- 3R-MoS2 (R3m), start: r²SCAN: G0W0 from r2SCAN minimum over k of Ec(k) − Ev(k) in r2SCAN-based G0W0 2.27 eV, difference between the direct and fundamental band gaps (G0W0 from r2SCAN) 1.12 eV
- InB3O6 (#5), start: r²SCAN: G0W0 from r2SCAN minimum over k of Ec(k) − Ev(k) in r2SCAN-based G0W0 7.12 eV, difference between the direct and fundamental band gaps (G0W0 from r2SCAN) 0.36 eV
- Bi3O4Cl (C2/c), start: r²SCAN: G0W0 from r2SCAN minimum over k of Ec(k) − Ev(k) in r2SCAN-based G0W0 4.10 eV, difference between the direct and fundamental band gaps (G0W0 from r2SCAN) 0.09 eV
- zinc carbodiimide (#122), start: r²SCAN: G0W0 from r2SCAN minimum over k of Ec(k) − Ev(k) in r2SCAN-based G0W0 6.00 eV, difference between the direct and fundamental band gaps (G0W0 from r2SCAN) 0.38 eV
- Bi2OS2 (P4/nmm), start: r²SCAN: G0W0 from r2SCAN minimum over k of Ec(k) − Ev(k) in r2SCAN-based G0W0 1.29 eV, difference between the direct and fundamental band gaps (G0W0 from r2SCAN) 0.00 eV; vs experiment: band gap 0.99 eV (tetragonal layered, CeOBiS2 type, powder, diffuse reflectance)
- tetragonal rutile tin(IV) oxide, start: r²SCAN: G0W0 from r2SCAN minimum over k of Ec(k) − Ev(k) in r2SCAN-based G0W0 3.31 eV, difference between the direct and fundamental band gaps (G0W0 from r2SCAN) 0.00 eV; vs experiment: band gap 3.5 eV (approximate)
- Ba2Ti3Ta4O18 (P21/c): G0W0 from r2SCAN minimum over k of Ec(k) − Ev(k) in r2SCAN-based G0W0 5.00 eV, difference between the direct and fundamental band gaps (G0W0 from r2SCAN) 0.07 eV
- Ruddlesden-Popper Sr2TiO4 (I4/mmm), start: r²SCAN: G0W0 from r2SCAN minimum over k of Ec(k) − Ev(k) in r2SCAN-based G0W0 4.30 eV, difference between the direct and fundamental band gaps (G0W0 from r2SCAN) 0.29 eV
- samarium hafnium fluoride SmHfF7 (#4): G0W0 from r2SCAN (remark: 4f levels left out) minimum over k of Ec(k) − Ev(k) in r2SCAN-based G0W0 11.57 eV, difference between the direct and fundamental band gaps (G0W0 from r2SCAN) 0.03 eV
- pyrochlore Y2Hf2O7 (Fd-3m), start: r²SCAN: G0W0 from r2SCAN minimum over k of Ec(k) − Ev(k) in r2SCAN-based G0W0 5.40 eV, difference between the direct and fundamental band gaps (G0W0 from r2SCAN) 0.00 eV
- zinc indium telluride Zn5In2Te8 (#119), start: r²SCAN: G0W0 from r2SCAN minimum over k of Ec(k) − Ev(k) in r2SCAN-based G0W0 1.75 eV, difference between the direct and fundamental band gaps (G0W0 from r2SCAN) 0.00 eV
- HgGa4Sb4Te (R3m), start: r²SCAN: G0W0 from r2SCAN minimum over k of Ec(k) − Ev(k) in r2SCAN-based G0W0 0.46 eV, difference between the direct and fundamental band gaps (G0W0 from r2SCAN) 0.00 eV
- strontium palladium oxide Sr2PdO3 (#71), start: r²SCAN: G0W0 from r2SCAN minimum over k of Ec(k) − Ev(k) in r2SCAN-based G0W0 2.55 eV, difference between the direct and fundamental band gaps (G0W0 from r2SCAN) 0.39 eV
- TbSb3Se6 (#11), start: r²SCAN: G0W0 from r2SCAN (remark: 4f levels left out) minimum over k of Ec(k) − Ev(k) in r2SCAN-based G0W0 1.19 eV, difference between the direct and fundamental band gaps (G0W0 from r2SCAN) 0.05 eV
- barium hexafluoronickelate(IV) (#166), start: r²SCAN: G0W0 from r2SCAN minimum over k of Ec(k) − Ev(k) in r2SCAN-based G0W0 5.10 eV, difference between the direct and fundamental band gaps (G0W0 from r2SCAN) 0.02 eV
- calcium metaniobate (#60), start: r²SCAN: G0W0 from r2SCAN minimum over k of Ec(k) − Ev(k) in r2SCAN-based G0W0 5.90 eV, difference between the direct and fundamental band gaps (G0W0 from r2SCAN) 0.08 eV
- K2Se3 (Cmc21), start: r²SCAN: G0W0 from r2SCAN minimum over k of Ec(k) − Ev(k) in r2SCAN-based G0W0 2.08 eV, difference between the direct and fundamental band gaps (G0W0 from r2SCAN) 0.08 eV
- HoSBr (#59), start: r²SCAN: G0W0 from r2SCAN (remark: 4f levels left out) minimum over k of Ec(k) − Ev(k) in r2SCAN-based G0W0 4.68 eV, difference between the direct and fundamental band gaps (G0W0 from r2SCAN) 0.00 eV
- Nb6SrAgKCl18 (#146), start: r²SCAN: G0W0 from r2SCAN minimum over k of Ec(k) − Ev(k) in r2SCAN-based G0W0 1.99 eV, difference between the direct and fundamental band gaps (G0W0 from r2SCAN) 0.00 eV
- cadmium diarsenide (#98), start: r²SCAN: G0W0 from r2SCAN minimum over k of Ec(k) − Ev(k) in r2SCAN-based G0W0 1.54 eV, difference between the direct and fundamental band gaps (G0W0 from r2SCAN) 0.60 eV
- chalcopyrite BeGeAs2, start: r²SCAN: G0W0 from r2SCAN minimum over k of Ec(k) − Ev(k) in r2SCAN-based G0W0 1.89 eV, difference between the direct and fundamental band gaps (G0W0 from r2SCAN) 0.37 eV
- calcium dioxide (#139), start: r²SCAN: G0W0 from r2SCAN minimum over k of Ec(k) − Ev(k) in r2SCAN-based G0W0 6.57 eV, difference between the direct and fundamental band gaps (G0W0 from r2SCAN) 0.15 eV
- zircon-type LuVO4 (I41/amd), start: r²SCAN: G0W0 from r2SCAN minimum over k of Ec(k) − Ev(k) in r2SCAN-based G0W0 5.14 eV, difference between the direct and fundamental band gaps (G0W0 from r2SCAN) 0.02 eV; vs experiment: band gap 3.87 eV (luminescence excitation spectra)
- AlSb (F-43m), start: r²SCAN: G0W0 from r2SCAN minimum over k of Ec(k) − Ev(k) in r2SCAN-based G0W0 2.51 eV, difference between the direct and fundamental band gaps (G0W0 from r2SCAN) 0.52 eV; vs experiment: smallest direct gap 2.22 eV (zincblende, 298 K, electroreflectance)